Simulation summary

HSE06 predicts that Hg2Cd3Te5 (space group R3m, no. 160) has a calculated bandgap of 0.68 eV.
r2SCAN gives MnP-type PdGe ((001) biaxial strain, ε∥ = -3.6%, ε⊥ = 0) a calculated bandgap of 0.00 eV.
In experiments on Co2MnGa (Fm-3m), the band gap is 0 eV (L2_1 full Heusler, metallic, no gap). LDA (VWN) predicts that L21 Co2MnGa has a calculated bandgap of 0.00 eV.
evGW0@r²SCAN predicts that Ga5Al3Te3Se5 (space group P3m1) has a calculated bandgap of 1.50 eV.
vdW-DF3-opt1 predicts that NaCu2VTe4 (space group P-42m, no. 111) has a calculated bandgap of 0.36 eV.
LDA predicts that an atomically thin sheet of YTeCl has a calculated bandgap of 1.45 eV.
B3PW91 predicts that Hg3Zn3S4Se2 (space group P3m1, no. 156) has a calculated bandgap of 1.05 eV.
rVV10 gives C6H8N8O8 (space group C2/m, no. 12) a calculated bandgap of 0.93 eV.